formula  space group  theory  volume [Å³ per atom]  experiment
In<sub>2</sub>AlPAs<sub>2</sub>  Pm, No. 6  PBEsol  25  -
YSc<sub>4</sub>Ir<sub>5</sub>  P4/mmm, No. 123  r2SCAN  17  -
LaAuO<sub>3</sub>  P2<sub>1</sub>/m, No. 11  SevenNet-l3i5 (machine-learned potential)  16  LaAuO3 (Pbcm): volume 15.02 Å³/atom (diffraction)
LiSn<sub>3</sub>BiTe<sub>5</sub>  R3m, No. 160  PBEsol  30  -
Ta<sub>5</sub>W<sub>4</sub>Ru  P4/mmm, No. 123  PBEsol  16  -
Ta4Te5S3  Pm  rev-vdW-DF2  24  -
InAl<sub>2</sub>Sb<sub>3</sub>  Imm2, No. 44  PBEsol  31  -
Cd<sub>2</sub>Si  Fm-3m, No. 225  r2SCAN  22  -
NbV<sub>5</sub>  P2/m, No. 10  PBEsol+SOC  14  -
LaAuZn<sub>2</sub>  Cmcm, No. 63  PBEsol  20  -
YAgTiS<sub>4</sub>  Imma, No. 74  r2SCAN  22  -
LaC<sub>8</sub>  P6/mmm, No. 191  WC  11  -
Mg<sub>5</sub>Rh<sub>6</sub>Cu  Immm, No. 71  r2SCAN  14  -
Ir<sub>5</sub>Pt  Cmmm, No. 65  PET-OMat-S (machine-learned potential)  15  -
PtAu<sub>4</sub>Cu<sub>5</sub>  P4/mmm, No. 123  PBEsol  14  -
Rb<sub>2</sub>Na<sub>2</sub>Cd<sub>2</sub>Te<sub>3</sub>Se  Pm, No. 6  SevenNet-0 (machine-learned potential)  36  -
Rb<sub>2</sub>OsF<sub>6</sub>  Fm-3m, No. 225  SevenNet-l3i5 (machine-learned potential)  19  -
Ta<sub>7</sub>NbN<sub>6</sub>  C2/m, No. 12  HSEsol  11  -
Sc2In2Al3N7  Cm  PET-MAD-S 1.6+D3(BJ) (machine-learned potential)  10  -
Cs<sub>4</sub>KNaAs<sub>2</sub>  P-6m2, No. 187  PET-OMat-S (machine-learned potential)  45  -
W<sub>2</sub>RuPt  I4/mmm, No. 139  r²SCAN+SOC  15  -
Bi<sub>4</sub>SO<sub>3</sub>Te<sub>2</sub>  C222, No. 21  SevenNet-l3i5 (machine-learned potential)  22  -
Hf6AlAs2  P-62m  PBEsol  19  -
KLaSn<sub>2</sub>O<sub>6</sub>  I-42m, No. 121  r2SCAN  13  -